Q: What does MACE-MPA-0 (machine-learned potential) give for monoclinic Sc₂Zn₂InGaO₈ [Cm, monoclinic]?
A: The highest zone-center phonon frequency of the computed cell is 662.4 cm-1 and the E_mix (ref. ScZnInO₄ and ScZnGaO₄, both R3m) is -1.928 meV/atom.

Experiment gives SnS2 (P-3m1) a band gap of 2.1 eV (n-type).
Q: What does HSE06 give for cubic SnS₂ (001) [Fd3̄m, cubic] (7.8 Å film)?
A: The calculated bandgap energy is 1.94 eV.

Task: estimate the PET-OMat-S (machine-learned potential) result for a neutral Zr vacancy in ZrOSe [P4/nmm] (24-atom cell, from the pure elements).
Answer: defect formation energy 7.53 eV

Task: estimate the r2SCAN result for the (001) surface of B20 RhGe [P213] (4.8 Å film) (remark: doubtful).
Answer: near-Fermi-level density of states (DOS, window half-width ≈ 0.2 eV) 0.333 states/eV per atom

Q: What does RPBE give for MnReSb8 [P1] (remark: doubtful: the cell and its end members may not have kept one structure)?
A: The E_mix (ref. ReSb₄ and MnSb₄, both P1̄) is 21.99 meV/atom.

Q: What does PET-MAD-S 1.6 (machine-learned potential) give for the neutral F vacancy (V(F)) in rhombohedral Cd₂NF [R3̄m, rhombohedral] (28-atom cell, from the pure elements)?
A: The defect formation energy is 4.53 eV.

Q: What does LDA give for the neutral Fe vacancy (V(Fe)) in ε-FeSi [P2₁3, cubic] (32-atom cell)?
A: The total spin magnetic moment of the cell is 1.998 μ_B and the largest local magnetic moment (spin contribution) is 0.444 μ_B.

Task: estimate the r2SCAN+rVV10 result for a two-dimensional crystal of trigonal HfZr₃Se₈ [P3̄m1, trigonal] (1 layer).
Answer: calculated lowest direct bandgap 0.684 eV

Task: estimate the PBE result for a neutral Te self-interstitial (Teᵢ) in cubic PdTe₂ [Pa3̄, cubic] (24-atom cell, Te-rich) (remark: doubtful).
Answer: defect formation energy 3.37 eV

Task: estimate the MACE-MPA-0 (machine-learned potential) result for tetragonal HfCoNiSi₂ [I4̄m2, tetragonal].
Answer: elastic stiffness coefficient c44 97.72 GPa

Task: estimate the PBE result for Ge replacing Nb (Ge(Nb)) in trigonal Ba₃SrNb₂O₉ [P3̄m1, trigonal] (1 in 4).
Answer: unit cell dimension a 5.975 Å, unit cell dimension c 7.671 Å, average of the 3 shortest interatomic distances from the doping site 1.868 Å and relative change in mean atomic volume -2.135 %

Q: What does PBE give for As substituting for Si (next to 1 Mo, 5 Si and 4 W) in W2MoSi6 [Fmmm] (1 in 18) (remark: doubtful: it includes the strain energy of another functional's geometry)?
A: The substitutional energy is 1.19 eV.

Task: estimate the PBE result for ScAlO3 [R32] (remark: doubtful: it includes the strain energy of another functional's geometry).
Answer: ΔH_f -3.17 eV/atom

Task: estimate the PBE result for the (100) surface of HfO2 [P42/nmc] (16.2 Å film).
Answer: ionization potential 5.64 eV

In experiments on CrTe2 (P-3m1), the saturation moment per atom is 0.5667 μB.
Task: estimate the PBE result for 1T-CrTe2 [P-3m1].
Answer: magnetic moment 0.82 μ_B/atom

Q: What does r2SCAN+D3(BJ) give for In2AlGa2As4Sb [Cm] (remark: doubtful: it includes the strain energy of another functional's geometry)?
A: The E_mix (ref. In₂Ga₃As₄Sb and In₂Al₃As₄Sb, both Cm) is 0.145 meV/atom.